According to PW91, Co2CuAl (P3m1) has a calculated electronic band gap of 0.00 eV.
At the PBE level, HfZr2GeO8 (P-4m2) shows a calculated electronic band gap of 0.99 eV.
According to vdW-DF-cx, PtCu (I41/amd) has a calculated electronic band gap of 0.00 eV.
According to HSE06@PBE, a sheet of GeBiInTe4 has a calculated electronic band gap of 0.77 eV.
According to PBEsol, CoNi4Si10 (C2/m) ((001) in-plane biaxial strain of -1%) has a calculated electronic band gap of 0.00 eV.
According to HSE06@PBE, Si2GeO6 (C222) (+1.6% [100] uniaxial strain, lateral dimensions fixed) has a calculated electronic band gap of 6.30 eV.
According to HSE06, CdHgO2 (P3m1) has a calculated electronic band gap of 0.00 eV.
At the HSEsol level, a sheet of HfZrS2Se2 shows a calculated electronic band gap of 1.22 eV.
According to PBEsol, inverse perovskite Sc3InN ((001) plane strained biaxially by +1%, remaining dimensions unchanged) has a calculated electronic band gap of 0.00 eV.
At the r2SCAN+SOC level, a sheet of TiS2 (titanium disulphide) (using the TiSe2 cell parameters) shows a calculated electronic band gap of 0.71 eV.
At the LDA level, Sc4GeO8 (C2/m) shows a calculated electronic band gap of 3.23 eV.
According to HSE06, NaCuSe (P4/nmm) has a calculated electronic band gap of 1.26 eV.
According to LDA (VWN), LaIrGe3 (I4mm) (under 2 GPa) has a calculated electronic band gap of 0.00 eV. In experiments on LaIrGe3 (I4mm) at ambient pressure, the band gap is 0 eV (a metal, no gap).
At the HSE06 level, a sheet of Hf2ZrTi2S10 shows a calculated electronic band gap of 1.39 eV.
At the HSEsol level, pyrite-type CdSe2 shows a calculated electronic band gap of 1.56 eV.
At the PBEsol+D3 level, H2O (dihydrogen monoxide) (P42nm) shows a calculated electronic band gap of 5.58 eV. In experiments on H2O (ice, P63/mmc), the optical gap is 7.4 eV (ultraviolet absorption edge).
According to PBE, In2Ga3PAs4 (R3m) has a calculated electronic band gap of 0.00 eV.
According to WC, Sn3Si5C4Ge4 (P3m1) (under 5 GPa) has a calculated electronic band gap of 0.00 eV.
According to HSE06, ordered Sn0.2Si0.3Ge0.5 (R3m) (+0.75% uniaxial deformation along [0001]) (remark: doubtful: the step to a band edge, which was taken from another method's bands, may not hold here) has a calculated electronic band gap of 0.00 eV.
According to HSE06, a sheet of InSe (+2% biaxial strain in its plane) (remark: doubtful: the step to a band edge, which was taken from another method's bands, may not hold here) has a calculated electronic band gap of 1.77 eV.
At the PBE+rVV10L level, WMoSe2Te2 (P-6m2) (+1.5% uniaxial deformation along [1-100]) shows a calculated electronic band gap of 0.60 eV.
At the r2SCAN0 level, YBiV2O8 (I-4) shows a calculated electronic band gap of 4.55 eV. Experiment gives Bi0.5Y0.5VO4 (alloy, I41/amd) a band gap of 2.7 eV (diffuse reflectance onset).
At the revPBE level, AgAl (P4/mmm) shows a calculated electronic band gap of 0.00 eV.
According to HSE06@PBE, Zr2SnSiO8 (I-4m2) ((001) in-plane biaxial strain of +1%) has a calculated electronic band gap of 5.14 eV.
According to LDA, InGa2Al3P6 (Pm) has a calculated electronic band gap of 1.39 eV.
According to HSE06, ZnHfO3 (R3c) has a calculated electronic band gap of 5.16 eV.
At the optB88-vdW level, TaSi2 (tantalum disilicide) (I4/mmm) (using the WSi2 cell parameters) shows a calculated electronic band gap of 0.00 eV. As measured, unstrained TaSi2 (P6222) has a band gap of 0 eV (a metal, no gap).
At the LDA level, InSb (F-43m) (on the lattice of GaSb) shows a calculated electronic band gap of 0.80 eV. In experiments on unstrained InSb (zincblende, F-43m), the band gap is 0.17 eV (300 K).
At the revPBE+D3 level, Cu2NF (P-4m2) shows a calculated electronic band gap of 0.00 eV.
According to PBE, ordered PbS0.5Se0.5 (Pmm2) has a calculated electronic band gap of 0.48 eV. Measurements on PbS0.5Se0.5 (alloy, Fm-3m) find a band gap of 0.33 eV (300 K).
At the HSE06 level, Sc2F3Cl3 (P-6m2) (on the lattice of Lu2F3Cl3) shows a calculated electronic band gap of 3.59 eV.
At the PBE level, TaVO5 (Pm) (under 9 GPa) shows a calculated electronic band gap of 1.16 eV.